B2 ThTe; DFT-PBEsol; V/N 27.4 Å³ per atom [expt.: volume = 28.02 Å³/atom (diffraction)]
LiB6 (space group Cmmm); DFT-r2SCAN; net magnetization 0.00 Bohr magnetons per atom
Tl3OBr (space group P63/mmc); DFT-HSE06; calculated VBM–CBM gap 1.84 eV
Sr2RhH4 (space group I4/mmm); DFT-r2SCAN; formation energy from the elements -0.63 eV per atom
NbMo2Al (space group P42/mmc), wavelength: 633, thickness: 10; DFT-PBEsol; CIELAB chroma C*_ab 2; flat-surface absorptance averaged over the solar spectrum 37 %; visible light transmittance of a film 10 nm thick 15 %; width of the hyperbolic energy window 0.00 eV; ΔR between polarizations at 633 nm 1 points; average 400–700 nm optical absorption per particle volume for a small spherical nanoparticle in water 8.9 μm² per μm³
TiNb2Re (space group Fm-3m); DFT-r2SCAN; calculated density 10.50 g/cm3; E_coh per atom 6.48 eV per atom; DOS at E_F 0.866 per eV per atom
LuPdCd (space group P-62m); DFT-r2SCAN; formation energy from the elements -0.69 eV per atom
PrPt4B (space group P6/mmm); r2SCAN+rVV10; formation energy from the elements -0.83 eV per atom
ZrO2 (space group P-421m); DFT-r2SCAN (remark: without LO-TO splitting); maximum zone-center phonon frequency (no LO-TO splitting) 708 cm⁻¹ [expt.: ZrO2 (monoclinic, P21/c): highest zone-centre phonon = 753 cm⁻¹ (powder, Raman spectroscopy)]
Ti3N2H (space group P-3m1); phonons alone in r2SCAN, at 300 K; electron MFP at 300 K from r²SCAN 1.7 nm
SiCH2Br2 (space group Ima2); DFT-HSE06; calculated VBM–CBM gap 5.44 eV
PbBiO2Br (space group P4mm); HSE06 with spin-orbit coupling; HSE06 lowest direct band gap minus fundamental band gap, both including spin–orbit coupling 0.39 eV; valence-band-edge valley splitting calculated with HSE06 139 meV